## Pt3Bi2S2 in I213, Br substituting for S, 1 in 8
TPSS results
remark: doubtful: it includes the strain energy of another functional's geometry
energy of substitution: 1.02 eV

## GdN in Fm-3m
HSE06+D3(BJ) results
largest local magnetic moment (spin contribution): 6.874 μB
measured: GdN (Fm-3m): ordered moment 7 μB (film, 79.4 nm, for Gd, SQUID saturation magnetisation)

## tetragonal lithium aluminum oxide (LiAlO₂) in P4₁2₁2, no. 92, (001) surface plane, 9.4 Å thick
PBEsol results
E_vac − E_CBM: 2.53 eV

## monoclinic HfMoN₂O₂ in C2/m, no. 12, (110) surface plane, 11.2 Å thick
r2SCAN results
ionization potential (IP): 6.19 eV

## cubic ordered GaSb₀.₇₅P₀.₂₅ in P4̄3m, no. 215, Cd on the Ga site, 1 in every 16 substituted
SevenNet-l3i5 (machine-learned potential) results
energy of substitution: 0.11 eV

## rhombohedral barium nitride (Ba₂N) in R3̄m, no. 166, (112̄0) surface plane, 9.9 Å thick
WC results
remark: doubtful: it includes the strain energy of another functional's geometry
specific surface energy: 0.33 J/m2

## CsCl-type TiFe, Co on the Fe site, with 12.5% cobalt
PBEsol results
cell parameter a: 2.922 Å
average of the 8 shortest interatomic distances from the doping site: 2.536 Å
volume change per atom: 0.179 %

## hexagonal NbSi₂, (0001) surface plane, 13.1 Å thick
r2SCAN results
calculated E_gap: 0.00 eV
measured: bulk NbSi2 (P6222): band gap 0 eV (a metal, no gap)

## NaBiSSe in R3m, (11-20) surface, 4.1 Å film
HSE06@PBE results
E_vac − E_CBM: 2.59 eV

## monoclinic In₃Ga₃P₂Sb₄ in P2, no. 3, Pb on the In site (next to 4 Sb), 1 in every 6 substituted
PBEsol results
calculated energy separation between the highest filled and lowest empty states: 0.000 eV

## pyrite-type PdSe₂
PBE results
volume per atom: 20.5 Å³/atom
measured: PdSe2 (Pbca): volume 21.20 Å³/atom (diffraction)

## ε-Cu₃Sb in Pmmn, no. 59
PBE results
enthalpy of formation: 0.08 eV atom⁻¹
measured: Cu3Sb (phase not stated): formation enthalpy -2.5 kcal/mol (298 K)

## GeCSi6 in Pm
PBE results
volume per atom: 17.9 Å³/atom

## trigonal Zn₆S₂Se₃Te in P3m1, no. 156, P on the Se site (site 1 of 3), 1 in every 9 substituted
LDA results
remark: doubtful: it includes the strain energy of another functional's geometry
energy of substitution: 1.55 eV

## monoclinic NbW₂S₅Se in Cm, no. 8, isolated sheet, 2-layer
PBE+D3(BJ) results
energy of cleavage: 0.63 J/m2

## TaSnS2Se2 in P2/m, sheet, 2 layers
LDA results
work function Φ: 5.64 eV